Compound, Space group, Case, Theory, Remark, Volume per atom [A^3/atom], lab value
Tl2ClBr, "R-3m, rhombohedral", -, MS2, -, 34.5, -
HfSiO4, P-4m2, -, DFT-PBE, -, 10.4, HfSiO4 (I41/amd): volume 10.73 Å³/atom (diffraction)
GaAlN2, "P3m1, trigonal", +1.5% biaxial strain in the (11-20) plane, DFT-PBEsol, -, 11.2, -
Pt2SnSi, "Pmn2_1, orthorhombic", -2% biaxial strain in the (001) plane, DFT (r2SCAN), -, 17.0, -
Sr2PbZrO6, "Fm-3m, cubic", -, MACE-MPA-0 (machine-learned potential), -, 15.2, -
B2 AgCd, -, -, DFT (LDA), -, 17.5, volume 18.46 Å³/atom (diffraction)
CdIn2Se4, I-42m, -2.4% biaxial strain in the (001) plane, MACE-MPA-0 (machine-learned potential), -, 29.9, -
epsilon-InSe, P-6m2, -1.5% biaxial strain in the (0001) plane, DFT (LDA), -, 27.7, -
CsAg3O2, "P-3m1, trigonal", -, DFT-PBE, -, 27.7, -
HfZrTi2S8, "P3m1, trigonal", +3% biaxial strain in the (0001) plane, PBE+D3(BJ), -, 20.8, -
Sn7S2Se5, "R-3m, rhombohedral", -, DFT-PBE, -, 27.0, -
AuI, "P4_2/ncm, tetragonal", -, PBE+D3(BJ), -, 31.4, volume 32.48 Å³/atom (diffraction)
Pb6C5Ge, "P31m, trigonal", -, DFT (r2SCAN), -, 20.5, -
Ru2Co4NiPt, "P2/m, monoclinic", +3% biaxial strain in the (010) plane, DFT-PBE, -, 12.9, -
VO2, P42nm, -, MACE-MPA-0 (machine-learned potential), not the ground state; doubtful, 10.3, VO2 (P21/c): volume 9.84 Å³/atom (diffraction)
V3Sb2, "R-3m, rhombohedral", -2% biaxial strain in the (0001) plane, MACE-MPA-0 (machine-learned potential), -, 17.5, -
Ir2TlPb2, P-3m1, -, DFT-PBEsol, -, 21.4, -
Pt2TaSi, "Pmc2_1, orthorhombic", -0.75% uniaxial strain along [001], PET-OMAD-S (machine-learned potential), -, 15.3, -
La2RuAlO6, R-3, -0.5% uniaxial strain along [0001], DFT-PBE, -, 11.9, -
NiCdZn2O4, "Cm, monoclinic", -, DFT-PBE, -, 13.3, -
Ga4SeS3, "P3m1, trigonal", -, DFT (LDA), -, 21.6, -
HfSn3S8, "C2/m, monoclinic", -, r2SCAN+D3(BJ), -, 22.9, -
Li2CdPb, Fm-3m, -, PET-MAD-S 1.6 (machine-learned potential), -, 19.6, volume 18.71 Å³/atom (diffraction)
Cu2CdTiS4, "I-42m, tetragonal", -0.75% biaxial strain in the (110) plane, PET-MAD-S 1.6 (machine-learned potential), -, 19.9, -
ZrSiC2, "P3m1, trigonal", +2% biaxial strain in the (0001) plane, DFT (r2SCAN), -, 13.7, -
In3SbSeTe5, "Cm, monoclinic", -, PET-OMAD-S (machine-learned potential), -, 29.3, -
Mn6RuPd, "P-6m2, hexagonal", +1.5% biaxial strain in the (0001) plane, MACE-MPA-0 (machine-learned potential), -, 13.0, -
Ga4TeSe3, "P3m1, trigonal", at 2 GPa, PBE+D3(BJ), -, 24.5, -
HfW2TaSi4, "Pm, monoclinic", -, PET-OMat-S (machine-learned potential), -, 15.3, -
HfTa4W2C7, "R3m, rhombohedral", -0.75% biaxial strain in the (0001) plane, DFT (r2SCAN), -, 11.0, -
Sn3Ge3As8, "R-3m, rhombohedral", -, MACE-MPA-0 (machine-learned potential), -, 25.4, -
Cd4SnSiO8, "I-4, tetragonal", -, PET-MAD-S 1.6 (machine-learned potential), -, 14.7, -